Computed values

r2SCAN meta-GGA predicts that InGaB2As4 in P1, triclinic (remark: doubtful: the result may have an error that comes from the set-up or the analysis) has an avg. 1NN shell distance (As site) of 2.272 Å.

DFT (PBEsol) predicts that Li3NbO8 in I-42m, tetragonal has a bulk modulus B0 of 54 GPa.

PET-OMat-S (machine-learned potential) gives ZrTiMoPd in P4mm, tetragonal a bulk modulus B0 of 146 GPa.

r2SCAN meta-GGA gives ZrNbCu2Sn4 in Cm, monoclinic (under 16 GPa) an atomic volume of 17.3 Å³ per atom.

DFT (PBEsol) gives PbSrCrSnO6 in F-43m, cubic a magnetic moment per atom of 0.20 μB/atom.

MACE-MPA-0 (machine-learned potential) predicts that SrCaHf2O6 in P4/mmm, tetragonal has an atomic volume of 14.0 Å³ per atom.

r2SCAN meta-GGA predicts that W6InSn in Pm-3, cubic (fixed Nb6InSn cell) has an electronic density of states near the Fermi level (within about 0.2 eV) of 0.597 states/eV per atom.

rVV10 predicts that C28H20N2O2S2 in P21/c, monoclinic (under 2 GPa) has a lowest q = 0 optical phonon frequency ν_opt (minus sign if imaginary) of 37.84 cm-1.

PBEsol+DMFT gives TiNiGeSi in Pmn21, orthorhombic a maximum dynamically screened moment of a d shell in the paramagnetic state of 0.019 μ_B, a maximum equal-time d-shell moment of 1.639 μ_B and a mass enhancement m*/m of 1.143.

rMS-RPBEl gives ordered W0.5Mo0.5Ru in P4/mmm, tetragonal an electronic density of states near the Fermi level (within about 0.2 eV) of 0.986 states/eV per atom and a ⟨vF⟩ of 5.367 10⁵ m/s.

HSE06 hybrid DFT predicts that chalcopyrite copper gallium sulfide has an E_form of -0.72 eV atom⁻¹.

HSE06 hybrid DFT predicts that BaCdIrZn6 in P3m1, trigonal has an electronic density of states near the Fermi level (within about 0.2 eV) of 0.373 states/eV per atom.

mBJ predicts that Cd5S4Se in I4/m has an onset energy of strong light absorption (abs. coeff. 10/μm) of 3.403 eV, a reflectivity at 589 nm of 21.55 %, a real part of the complex refractive index at 589 nm of 2.733, a k (589 nm) of 0.002, a real part of the complex refractive index at 193 nm of 1.769 and a k (193 nm) of 1.740.

HSE06 hybrid DFT gives AuScO2 in R-3m, rhombohedral (fixed AgScO2 cell) a bulk modulus B0 of 143 GPa.

r2SCAN meta-GGA gives Co2InGe in Fm-3m an electronic density of states near the Fermi level (within about 0.2 eV) of 0.378 states/eV per atom, a ⟨vF⟩ of 5.646 10⁵ m/s, a spin polarization near EF of -5.34 %, a G_VRH of 11.77 GPa, a modulus of elasticity (Hill average) of 34.41 GPa and an elastic constant C11 of 219.7 GPa.

BLYP+SOC gives IrMn in P4/mmm, tetragonal (+2.4% shear, axes [110] and [001]) a magnetic moment per atom of 0.00 μB/atom.

HSE06 hybrid DFT gives Cd3PbTe4 in Pm-3m, cubic an electronic density of states near the Fermi level (within about 0.2 eV) of 0.168 states/eV per atom.

HSE06+D3 predicts that C6H3I3 in P212121 (at 3 GPa) has an atomic volume of 15.9 Å³ per atom. Experiment gives C6H3I3 (P212121) at ambient pressure a volume of 18.62 Å³/atom (161 K, diffraction).

r2SCAN-L predicts that ScNi2 in Fd-3m (+1% uniaxial strain along [001]) has an electronic density of states near the Fermi level (within about 0.2 eV) of 0.728 states/eV per atom.

PET-MAD-S 1.6 (machine-learned potential) predicts that ordered GeS0.75Te0.25 in Amm2, orthorhombic has a lowest q = 0 optical phonon frequency ν_opt (minus sign if imaginary) of -124.6 cm-1.

r2SCAN meta-GGA gives Li2CaPbCl6 in R3, rhombohedral (remark: doubtful) a hole eff. mass (directional harmonic avg.) of 2.691 mₑ.

CHGNet 0.3.0 (machine-learned potential) gives Ni3Au2Zn3 in P-4m2, tetragonal (under uniaxial strain of -0.75% in the [001] direction) an elastic strain energy of 0.103 meV per atom and a uniaxial stress (+ tensile, − compressive) of -0.312 GPa.

rev-vdW-DF2 predicts that Pd2Ni3In3 in P-62m, hexagonal has an electronic density of states near the Fermi level (within about 0.2 eV) of 0.481 states/eV per atom.

DFT-LDA predicts that Sc2CdS4 in Fd-3m, cubic has a hole eff. mass (directional harmonic avg.) of 0.382 mₑ.

PET-OMat-S (machine-learned potential) predicts that Ca2RuPtO6 in C2/m, monoclinic has a bulk modulus B0 of 150 GPa.

HSE06 hybrid DFT gives InAl3BN5 in R3m, rhombohedral an atomic volume of 10.4 Å³ per atom.

r2SCAN meta-GGA gives Ba2Al2O5 in P4/mmm, tetragonal an atomic volume of 13.3 Å³ per atom.

r2SCAN meta-GGA predicts that NbNiSi3 in Cmmm, orthorhombic (under uniaxial strain of -1.6% in the [001] direction) has an atomic volume of 14.1 Å³ per atom.

mBEEF gives Pt2Ni3Al5 in P4/mmm, tetragonal an electronic density of states near the Fermi level (within about 0.2 eV) of 0.374 states/eV per atom.

DFT (PBEsol) gives Fe3Zn in Immm, orthorhombic a magnetic moment per atom of 1.64 μB/atom.

r2SCAN+rVV10 predicts that Ir2O2BrCl3 in C2 has a density ρ of 6.637 g/cc, an average nearest-neighbor distance of 2.149 Å, a unit-cell parameter a of 5.207 Å, a cell parameter along the b axis of 11.13 Å, a cell length c of 5.211 Å and a lattice angle β of the conventional cell of 93.16 deg.

PET-OMat-S (machine-learned potential) gives TaRe2Ga in P4/mmm an atomic volume of 15.6 Å³ per atom.